{"compound": "CsCl-type FeRh", "method": "r2SCAN", "net magnetic moment [μB per atom]": 2.21, "measured": "saturation moment per atom = 1.85 μB (CsCl-type, polycrystal, 52.0 at.% Rh; high-temperature ferromagnetic phase, extrapolated to 0 K, magnetization)"}
{"compound": "tetragonal CuBeAs", "space_group": "P4/nmm, tetragonal", "method": "r2SCAN", "density [g/cm³]": 5.82, "cohesive energy [eV/atom]": 3.56}
{"compound": "tetragonal BaGd2PdO5", "space_group": "P4/mbm, tetragonal", "method": "r2SCAN", "bulk modulus [GPa]": 141}
{"compound": "trigonal Ta4Ir2B11", "space_group": "P-3m1, trigonal", "system": "spin-unpolarized", "method": "PBE", "volume [Å³ per atom]": 9.7}
{"compound": "Cu(HCO2)2", "space_group": "P21/c", "method": "r2SCAN", "volume [Å³ per atom]": 11.1}
{"compound": "orthorhombic NaGaOS", "space_group": "Pmc2_1, orthorhombic", "method": "GW (G₀W₀@r²SCAN)", "calculated band gap [eV]": 4.94}
{"compound": "La3SmAl2", "space_group": "Pmc21", "method": "r2SCAN", "remark": "4f moments left out", "net magnetic moment [μB per atom]": 0.00}
{"compound": "rhombohedral Cs3Au3Bi2", "space_group": "R-3m, rhombohedral", "method": "DD-r²SCANH with spin-orbit coupling", "excess of the least direct gap over the band gap by DD-r2SCANH [eV]": 0.49}
{"compound": "tetragonal Mg3SiTe", "space_group": "P4/nmm, tetragonal", "method": "r²SCAN+rVV10", "shear modulus [GPa]": 23, "Young's modulus [GPa]": 55}
{"compound": "tetragonal ordered K0.5Na1.5O", "space_group": "I-42d, tetragonal", "method": "HSE06", "net magnetic moment [μB per atom]": 0.00}
{"compound": "Hg3ZnBr4", "space_group": "P-1", "method": "r²SCAN+D4", "net magnetic moment [μB per atom]": 0.00}
{"compound": "tetragonal CaBi2O4Br", "space_group": "P4/mmm, tetragonal", "method": "r2SCAN", "net magnetic moment [μB per atom]": 0.00}
{"compound": "orthorhombic EuPO2N", "space_group": "Cmc2_1, orthorhombic", "method": "r²SCAN+rVV10", "volume [Å³ per atom]": 13.4}
{"compound": "rhombohedral Mg2SbH", "space_group": "R-3m, rhombohedral", "method": "r2SCAN", "net magnetic moment [μB per atom]": 0.00}
{"compound": "tetragonal Mn2Co4SbAs", "space_group": "P4/mmm, tetragonal", "method": "r2SCAN", "calculated band gap [eV]": 0.00}
{"compound": "monoclinic PbSnMo2S6", "space_group": "Pc, monoclinic", "method": "HSE06", "calculated band gap [eV]": 0.59}
{"compound": "As2SeS", "space_group": "P21", "method": "r²SCAN+rVV10", "formation energy [eV per atom]": -0.12}
{"compound": "hexagonal Ta3VS6", "space_group": "P6_322, hexagonal", "method": "r²SCAN+rVV10", "remark": "the magnetic order is undecided", "largest atomic moment [μB]": 1.80, "magnetisation [T]": 0.00, "size of the spin polarisation at Fermi level [%]": 0.0, "lead of parallel spins over the best other order [meV per magnetic atom]": -4}
{"compound": "CsHoSe2", "space_group": "P63/mmc", "method": "PBE", "remark": "4f levels left out", "calculated band gap [eV]": 1.90}
{"compound": "monoclinic Cr3O2F4", "space_group": "P2_1/c, monoclinic", "method": "r²SCAN+U", "net magnetic moment [μB per atom]": 0.00}
{"compound": "cubic BaSnO3", "space_group": "Pm-3m, cubic", "method": "an optimally tuned hybrid with spin-orbit coupling", "calculated band gap [eV]": 3.26, "measured": "band gap = 2.95 eV (cubic perovskite, single crystal, optical transmission)"}
{"compound": "tetragonal CsAuF2", "space_group": "I4/mcm, tetragonal", "method": "HSE06", "calculated least direct gap [eV]": 4.70}
{"compound": "trigonal Cs2RhAsH6", "space_group": "P-3m1, trigonal", "method": "r2SCAN", "Bader charge of H [e]": -0.31}
{"compound": "cubic LiAuAl2", "space_group": "Fm-3m, cubic", "method": "r2SCAN", "net magnetic moment [μB per atom]": 0.00}
{"compound": "K2NiF4-type K2CoF4", "space_group": "I4/mmm, tetragonal", "method": "r²SCAN+rVV10", "net magnetic moment [μB per atom]": 0.00}
{"compound": "cubic LaOF", "space_group": "F-43m, cubic", "method": "r2SCAN", "density [g/cm³]": 6.09, "energy above competing phases [meV/atom]": 48, "cohesive energy [eV/atom]": 6.66, "measured": "LaOF (CaF2 type, Fm-3m): density = 6 g/cm³ (X-ray density from lattice constants, X-ray diffraction)"}
{"compound": "Na2PbI4", "space_group": "I4/mmm", "method": "an optimally tuned hybrid with spin-orbit coupling", "calculated band gap [eV]": 2.16}
{"compound": "tetragonal Li2CaSiO4", "space_group": "I-42m, tetragonal", "system": "gap: HSE06", "method": "the Bethe-Salpeter equation (on r²SCAN's bands, from HSE06's gap)", "photon energy of the first bright exciton (counted from HSE06's gap) [eV]": 6.74}
{"compound": "Ni5O8", "space_group": "R-3m", "system": "element: Li", "method": "r²SCAN+U", "mean binding energy of Li in the voids [eV per atom]": 4.00, "mean voltage on filling with Li [V]": 4.00, "swelling on filling with Li [%]": 1.7, "Li atoms taken up per formula unit": 1, "energy above rivals once filled with Li [meV per atom]": 21}
{"compound": "hexagonal EuF3", "space_group": "P6_3/m, hexagonal", "method": "r2SCAN", "formation energy [eV per atom]": -3.97, "measured": "EuF3 (orthorhombic, Pnma): formation enthalpy = -1619.2 kJ/mol (298 K)"}
{"compound": "Na2BaCdP2", "space_group": "Pmc21", "method": "r²SCAN+rVV10", "shear modulus [GPa]": 16, "Young's modulus [GPa]": 42}
{"compound": "tetragonal CuFeSiO4", "space_group": "I-4, tetragonal", "method": "r²SCAN+rVV10", "energy above competing phases [meV/atom]": 147}